First-principles data

PET-OMAD-S (machine-learned potential) gives BN (F-43m) (at 10 GPa) a polycrystalline longitudinal elastic wave velocity vl of 15.51 km/s, a polycrystalline shear wave velocity of 9.825 km/s and a θD from the mean sound velocity of 1801 K. Experiment gives BN (zincblende, F-43m) at ambient pressure a longitudinal speed of sound of 16420 m/s (orientational average, from measured elastic moduli), a transverse speed of sound of 10780 m/s (orientational average, from measured elastic moduli) and a Debye temperature of 1700 K.
PET-OMAD-S (machine-learned potential) predicts that LiF (Fm-3m) (at 10 GPa) has a polycrystalline longitudinal elastic wave velocity vl of 8.423 km/s, a polycrystalline shear wave velocity of 5.002 km/s and a θD from the mean sound velocity of 854.8 K. Experiment gives LiF (Fm-3m) at ambient pressure a longitudinal speed of sound of 7.16 km/s and a transverse speed of sound of 4.29 km/s (298 K). Experiment gives LiF (cubic, Fm-3m) at ambient pressure a Debye temperature of 735 K.
PET-OMAD-S (machine-learned potential) predicts that B1 RbCl (at 2 GPa) has a polycrystalline longitudinal elastic wave velocity vl of 3.496 km/s, a polycrystalline shear wave velocity of 1.723 km/s and a θD from the mean sound velocity of 181.8 K. Measurements on RbCl (Fm-3m) at ambient pressure find a longitudinal speed of sound of 3.07 km/s (298 K) and a transverse speed of sound of 1.66 km/s (at 298 K). Measurements on RbCl (rocksalt, Fm-3m) at ambient pressure find a Debye temperature of 169 K (from elastic constants, zero-temperature value from experimental elastic constants).
GFN1-xTB (tight binding) predicts that Ti3NbN4 (Pm-3m) has a polycrystalline longitudinal elastic wave velocity vl of 7.561 km/s, a polycrystalline shear wave velocity of 4.035 km/s and a θD from the mean sound velocity of 657.4 K.
GGA-PBEsol predicts that Li2O (Fm-3m) has a polycrystalline longitudinal elastic wave velocity vl of 9.294 km/s, a polycrystalline shear wave velocity of 5.873 km/s and a θD from the mean sound velocity of 961.5 K.
PET-OMAD-S (machine-learned potential) predicts that Al2BP3 (Imm2) has a polycrystalline longitudinal elastic wave velocity vl of 8.309 km/s, a polycrystalline shear wave velocity of 4.724 km/s and a θD from the mean sound velocity of 606.4 K.
PET-OMAD-S (machine-learned potential) predicts that ScAu (Pm-3m) has a polycrystalline longitudinal elastic wave velocity vl of 3.883 km/s, a polycrystalline shear wave velocity of 1.919 km/s and a θD from the mean sound velocity of 240.9 K.
GGA-PBEsol gives antifluorite Na2S (ε_biax = -1% in the (001) plane) a polycrystalline longitudinal elastic wave velocity vl of 5.428 km/s, a polycrystalline shear wave velocity of 3.120 km/s and a θD from the mean sound velocity of 365.3 K.
GGA-PBEsol gives 2H-SiC (ε_biax = +3% in the (10-10) plane) a polycrystalline longitudinal elastic wave velocity vl of 11.64 km/s, a polycrystalline shear wave velocity of 7.564 km/s and a θD from the mean sound velocity of 1115 K. In the lab, unstrained SiC (3-layer polytype, F-43m) shows a Debye temperature of 1110 K (calorimetric, T→0 limit from published cryogenic heat capacities). In the lab, unstrained SiC (phase not stated) shows a longitudinal speed of sound of 12021 m/s, or 12.021 km/s (ceramic, direct sintered, density 3.147 g/cm3, ultrasonic) and a transverse speed of sound of 7.57 km/s (typical polycrystalline ceramic, density 3.16 g/cm3).
GGA-PBEsol predicts that CoGe (Pm-3m) has a polycrystalline longitudinal elastic wave velocity vl of 4.902 km/s, a polycrystalline shear wave velocity of 1.934 km/s and a θD from the mean sound velocity of 285.2 K. When CoGe (P213) is measured, the Debye temperature is 403 K (calorimetric, T^3 term of the low-temperature heat capacity).
PET-OMAD-S (machine-learned potential) predicts that RhGa (P213) has a polycrystalline longitudinal elastic wave velocity vl of 4.917 km/s, a polycrystalline shear wave velocity of 2.319 km/s and a θD from the mean sound velocity of 323.9 K.
PET-OMat-S (machine-learned potential) gives ZrAl3 (Pm-3m) (same cell size and shape as ZrIr3) a polycrystalline longitudinal elastic wave velocity vl of 7.318 km/s, a polycrystalline shear wave velocity of 4.368 km/s and a θD from the mean sound velocity of 574.5 K. As measured, unstrained ZrAl3 (I4/mmm) has a Debye temperature of 577 K (single crystal, 295 K, from elastic constants, ultrasonic velocities).
GGA-PBEsol gives zinc-blende GaAs (F-43m) (+1.2% biaxial strain in the (001) plane) a polycrystalline longitudinal elastic wave velocity vl of 4.823 km/s, a polycrystalline shear wave velocity of 2.847 km/s and a θD from the mean sound velocity of 330.4 K. As measured, unstrained GaAs (F-43m) has a longitudinal speed of sound of 5.09 km/s (298 K) and a transverse speed of sound of 3.35 km/s (300 K). As measured, unstrained GaAs (cubic, F-43m) has a Debye temperature of 344 K.
GGA-PBEsol predicts that Ti4FeRe3 (Im-3m) has a polycrystalline longitudinal elastic wave velocity vl of 5.593 km/s, a polycrystalline shear wave velocity of 2.901 km/s and a θD from the mean sound velocity of 399.3 K.
PET-OMAD-S (machine-learned potential) gives AlB3As4 (P-43m) a polycrystalline longitudinal elastic wave velocity vl of 6.574 km/s, a polycrystalline shear wave velocity of 3.892 km/s and a θD from the mean sound velocity of 510.5 K.
LDA gives CsRb3I4 (Pm-3m) a polycrystalline longitudinal elastic wave velocity vl of 2.386 km/s, a polycrystalline shear wave velocity of 1.221 km/s and a θD from the mean sound velocity of 112.8 K.
PET-OMAD-S (machine-learned potential) gives Pb (Fm-3m) (at 1 GPa) a polycrystalline longitudinal elastic wave velocity vl of 2.183 km/s, a polycrystalline shear wave velocity of 0.876 km/s and a θD from the mean sound velocity of 95.78 K. When Pb (Fm-3m) at ambient pressure is measured, the longitudinal speed of sound is 1.96 km/s (298 K), the transverse speed of sound is 700 m/s (rolled) and the Debye temperature is 86 K (bulk metal).
PET-OMAD-S (machine-learned potential) gives B2 RhY a polycrystalline longitudinal elastic wave velocity vl of 4.295 km/s, a polycrystalline shear wave velocity of 1.948 km/s and a θD from the mean sound velocity of 243.8 K.
LDA predicts that CaH2 (Fm-3m) has a polycrystalline longitudinal elastic wave velocity vl of 7.153 km/s, a polycrystalline shear wave velocity of 4.278 km/s and a θD from the mean sound velocity of 609.1 K.
PET-OMAD-S (machine-learned potential) gives CaCl2 (Fm-3m) a polycrystalline longitudinal elastic wave velocity vl of 4.950 km/s, a polycrystalline shear wave velocity of 2.408 km/s and a θD from the mean sound velocity of 278.4 K.
GGA-PBEsol predicts that HfAlB4 (Pmmm) has a polycrystalline longitudinal elastic wave velocity vl of 7.566 km/s, a polycrystalline shear wave velocity of 4.448 km/s and a θD from the mean sound velocity of 703.0 K.
GGA-PBE predicts that Ca2MoWO8 (I-4) has a polycrystalline longitudinal elastic wave velocity vl of 4.840 km/s, a polycrystalline shear wave velocity of 2.578 km/s and a θD from the mean sound velocity of 360.3 K.
PET-OMAD-S (machine-learned potential) gives Y3PbC (Pm-3m) a polycrystalline longitudinal elastic wave velocity vl of 4.813 km/s, a polycrystalline shear wave velocity of 2.996 km/s and a θD from the mean sound velocity of 346.1 K.
GGA-PBEsol gives rock-salt RbBr (Fm-3m) a polycrystalline longitudinal elastic wave velocity vl of 2.602 km/s, a polycrystalline shear wave velocity of 1.424 km/s and a θD from the mean sound velocity of 138.2 K. When RbBr (Fm-3m) is measured, the longitudinal speed of sound is 2.585 km/s (rock salt, single crystal, 295 K, Hill average of single-crystal constants, ultrasonic pulse), the transverse speed of sound is 1.4 km/s (at 298 K) and the Debye temperature is 131 K (calorimetric, limit T to 0 K).
PET-MAD-S 1.6 (machine-learned potential) gives AuCuIn (F-43m) (same cell size and shape as AuAgIn) a polycrystalline longitudinal elastic wave velocity vl of 2.375 km/s, a polycrystalline shear wave velocity of 0.259 km/s and a θD from the mean sound velocity of 31.39 K.
GGA-PBEsol gives rock-salt CaS (Fm-3m) a polycrystalline longitudinal elastic wave velocity vl of 6.633 km/s, a polycrystalline shear wave velocity of 3.963 km/s and a θD from the mean sound velocity of 463.8 K.
GGA-PBEsol predicts that Ba3Al3Si2GeH3 (R3) has a polycrystalline longitudinal elastic wave velocity vl of 5.032 km/s, a polycrystalline shear wave velocity of 3.110 km/s and a θD from the mean sound velocity of 373.6 K.
PET-OMAD-S (machine-learned potential) gives double perovskite Cs2AgInBr6 (Fm-3m) a polycrystalline longitudinal elastic wave velocity vl of 2.860 km/s, a polycrystalline shear wave velocity of 1.437 km/s and a θD from the mean sound velocity of 150.3 K.
PET-OMAD-S (machine-learned potential) gives sphalerite-type CdTe a polycrystalline longitudinal elastic wave velocity vl of 3.183 km/s, a polycrystalline shear wave velocity of 1.528 km/s and a θD from the mean sound velocity of 157.5 K. Experimentally, it has a longitudinal speed of sound of 3.35 km/s (zincblende), a transverse speed of sound of 1.7 km/s (zincblende, 300 K) and a Debye temperature of 162.7 K (single crystal, from elastic constants).
PET-OMAD-S (machine-learned potential) gives TiCu2In (Fm-3m) (same cell size and shape as TiCu2Al) a polycrystalline longitudinal elastic wave velocity vl of 5.608 km/s, a polycrystalline shear wave velocity of 2.648 km/s and a θD from the mean sound velocity of 375.3 K.
PET-OMAD-S (machine-learned potential) predicts that rock-salt NaCl has a polycrystalline longitudinal elastic wave velocity vl of 4.558 km/s, a polycrystalline shear wave velocity of 2.641 km/s and a θD from the mean sound velocity of 311.1 K. In the lab, it shows a longitudinal speed of sound of 4780 m/s, a transverse speed of sound of 2.58 km/s (halite, 298 K, isotropic average from elastic moduli) and a Debye temperature of 321 K (0 K).
GGA-PBEsol gives Mg3ZnSe4 (P-43m) a polycrystalline longitudinal elastic wave velocity vl of 4.457 km/s, a polycrystalline shear wave velocity of 2.136 km/s and a θD from the mean sound velocity of 244.0 K.